Computed values

[SCAN] SiB3 in Imma: calculated Eg = 1.6 eV [measured: band gap 2.0 eV (diffuse reflectance)]
[r2SCAN+rVV10] CdHg4Se4Te in I-4m2, no. 119: magnetization M = 0.0 μB/atom
[the study of adsorption in HSE06 (starting from r2SCAN+rVV10's structures)] Se19W10 in Imm2, no. 44, (010) surface, slab: large: CO adsorption energy (HSE06) = -0.59 eV
[r2SCAN] Ca3Gd10S24Zr3 in P2/m, no. 10 (remark: the magnetic order is undecided): maximum local magnetic moment = 6.95 μ_B, saturation magnetization = 0.00 T, min(E_non-FM) − EFM = -2 meV per magnetic atom
[r2SCAN0] Ca23O32RbTaZr3 in Amm2, no. 38: crystal density = 3.75 g/cm³, energy relative to competing phases = 35 meV/atom
[r2SCANh] BaPd(TeO3)2 in C2/m: magnetization M = 0.0 μB/atom
[HSE06] La2ReO4Cl2 in Cmmm: calculated minimum direct energy gap = 2.12 eV
[r2SCAN] Hf2NaO7Ru in Cmcm, no. 63: G = 96 GPa, Young modulus = 240 GPa
[r2SCAN] CuSe in Cmcm, no. 63: E_form = -0.2 eV/atom [measured: formation enthalpy -36.8 kJ/mol (β, 298 K)]
[r2SCAN] Cl5CuNa4 in C2/m, no. 12: crystal density = 2.47 g/cm³, energy relative to competing phases = 35 meV/atom, cohesive energy = 3.23 eV/atom
[r2SCAN+rVV10] AuO3Sr2 in C2/m, no. 12, (11-2) surface: surface energy γ = 0.6 J m⁻²
[r2SCAN] rock-salt MnO in Fm-3m, (100) surface: r2SCAN energy change on adsorption of NH3 without dissociation = -0.56 eV
[r2SCAN] L12 IrMn3 in Pm-3m, no. 221: magnetization M = 0.9 μB/atom
[HSE06] ClLaS in P21/c, no. 14: calculated minimum direct energy gap = 4.00 eV, calculated band gap including spin-orbit coupling = 3.90 eV
[PBEsol] Ge3Pt4Y in P4/mmm, no. 123: volume = 18 Å3/atom
[r2SCAN] Mn3MoN4 in I-42m, no. 121: maximum local magnetic moment = 3.60 μ_B, saturation magnetization = 0.00 T, min(E_non-FM) − EFM = -388 meV per magnetic atom
[r2SCAN+rVV10] Se3Ta in P21/m, no. 11, (10-1) surface: workfunction = 4.6 eV
[r2SCAN] V3AuC2 in P-3m1, (0001) surface: surface energy γ = 0.8 J m⁻²
[HSE06+D3] LaCu3Se3 in Pnma: magnetization M = 0.0 μB/atom
[r2SCAN] Li4BrCl3 in Pm-3m: magnetization M = 0.0 μB/atom
[r2SCANh] Cu8La7O16Rh in P-1, no. 2: magnetization M = 0.0 μB/atom
[r2SCAN+rVV10] CdCl3Tl in Pnma, no. 62: volume = 26 Å3/atom [measured: volume 26.44 Å³/atom (diffraction)]
[HSE06] CrO6Sr2W in C2/m, no. 12: volume = 12 Å3/atom
[r2SCAN+rVV10] Ga7AlAs8 in F-43m: bulk elastic modulus = 75 GPa
[HSE06] Al2S12Si4Sr in P4/mcc, no. 124: calculated Eg = 4.0 eV
[HSE06] Sn2O3 in R-3: calculated Eg = 3.3 eV
[a learned potential, on slabs that it relaxed and DFT didn't] orthorhombic CuGeO3: Wulff-averaged surface energy from slabs optimized by a machine learning interatomic potential without DFT relaxation = 0.57 J m⁻², fractional contribution of the dominant facet family to the Wulff surface area, using MLFF-relaxed rather than DFT-relaxed slabs = 52 %, flatness of the Wulff polyhedron based on surface slabs relaxed only with a machine-learned force field = 2.55, elongation of the equilibrium crystal shape from slabs relaxed with a machine-learned potential rather than DFT = 1.91, sphericity of the equilibrium crystal shape from slabs relaxed with a machine-learning potential rather than DFT = 0.68
[r2SCAN] CdO3Rh in R-3, no. 148: bulk elastic modulus = 160 GPa
[HSE06, as a correction to r2SCAN+rVV10] Rb2LiAlAs2 in Ibam, (010) surface: HSE06 ionization potential = 1.83 eV, electron affinity χ of the lowest-energy surface calculated with HSE06 = -0.68 eV
[r2SCAN] Br36HfMg6Pd5 in C2, no. 5: magnetization M = 0.0 μB/atom
[r2SCAN] GeTiY in I4/mmm, no. 139: bulk elastic modulus = 90 GPa
[r2SCAN] Ge7Ir8SiSr3 in P4mm, no. 99, (001) surface, slab: large: H adsorption energy (r2SCAN) = -0.28 eV, ΔE_CO* (r2SCAN) = -0.22 eV, r²SCAN adsorption energy difference ΔE_H − ΔE_CO = -0.06 eV